Simulation summary

- wurtzite ZnTe: PBE incompressibility 43 GPa [experimental value: ZnTe (F-43m): bulk modulus 50.9 GPa]
- ZnO (space group F-43m): SevenNet-0 (machine-learned potential) incompressibility 129 GPa [experimental value: ZnO (zincite, P63mc): bulk modulus 143.5 GPa (single crystal, 298 K, adiabatic)]
- GaAs (space group R-3m): PBE incompressibility 56 GPa [experimental value: GaAs (F-43m): bulk modulus 74.8 GPa (single crystal, 300 K, from single-crystal elastic constants)]
- ZrSSe (space group P3m1): rev-vdW-DF2 incompressibility 35 GPa
- Nb (space group Im-3m): MS2 incompressibility 182 GPa [experimental value: bulk modulus 170 GPa]
- β′-AgZn: MACE-MPA-0 (machine-learned potential) incompressibility 87 GPa
- HfCoSi (space group F-43m): PBEsol incompressibility 166 GPa
- Zn3S2Te (space group P3m1): PET-OMAD-S (machine-learned potential) incompressibility 63 GPa
- fcc Au: r2SCAN incompressibility 155 GPa [experimental value: bulk modulus 167 GPa (fcc, ultrasonic)]
- Li2CdSnPb2 (space group R3m): MACE-MPA-0 (machine-learned potential) incompressibility 29 GPa
- Se (space group R-3): LDA incompressibility 29 GPa [experimental value: Se (P3121): bulk modulus 9.097 GPa]
- ScInAl2N4 (space group P4/mmm): r2SCAN incompressibility 227 GPa
- ThCu2Ge2 (space group P4/nmm): PET-MAD-S 1.6 (machine-learned potential) incompressibility 112 GPa
- AlGa5N6 (space group Cm): MACE-MPA-0 (machine-learned potential) incompressibility 158 GPa
- Si5C3Ge2 (space group R3m): PET-MAD-S 1.6 (machine-learned potential) incompressibility 132 GPa
- La4MnFe3Si4 (space group P-4m2): MACE-MPA-0 (machine-learned potential) incompressibility 49 GPa
- rocksalt RbH: PBEsol incompressibility 13 GPa [experimental value: bulk modulus 10 GPa (powder, high-pressure X-ray diffraction)]
- Mn3Zn2Tl (space group P4/mmm): PET-OMat-S (machine-learned potential) incompressibility 63 GPa
- HfMoN2 (space group P-6m2): PBEsol incompressibility 315 GPa
- Hf2ZrNbO8 (space group R3m): MACE-MPA-0 (machine-learned potential) incompressibility 259 GPa
- Pb2SnTiO6 (space group P4mm): SevenNet-l3i5 (machine-learned potential) incompressibility 98 GPa
- HfSi5N8 (space group R-3m): PBEsol incompressibility 266 GPa
- Nb2Mo4IrPt (space group Pm): PET-OMAD-S (machine-learned potential) incompressibility 249 GPa
- WSeO6 (space group P4/mmm): PET-OMat-S (machine-learned potential) incompressibility 146 GPa
- Ga4AlAs5 (space group I-4): PET-MAD-S 1.6+D3(BJ) (machine-learned potential) incompressibility 68 GPa
- InSb-I: PET-MAD-S 1.6 (machine-learned potential) incompressibility 44 GPa [experimental value: bulk modulus 46.9 GPa (298 K, from single-crystal elastic constants)]
- Ge3Sb4 (space group P63/m): PET-OMat-S (machine-learned potential) incompressibility 26 GPa
- GeTiO4 (space group F-43m), on the lattice of GeSiO4: rigid-ion Morse (force field) incompressibility 193 GPa
- RuPdNi2Si8 (space group P4/mmm): PET-OMat-S (machine-learned potential) incompressibility 147 GPa
- RuO2 (space group P42/mnm): r2SCAN incompressibility 286 GPa [experimental value: bulk modulus 270 GPa (single crystal, high-pressure single-crystal X-ray diffraction)]
- Ti4Ni3P8 (space group P-4m2): PET-OMat-S (machine-learned potential) incompressibility 140 GPa
- ZrNbO4 (space group P21/m): SevenNet-l3i5 (machine-learned potential) incompressibility 179 GPa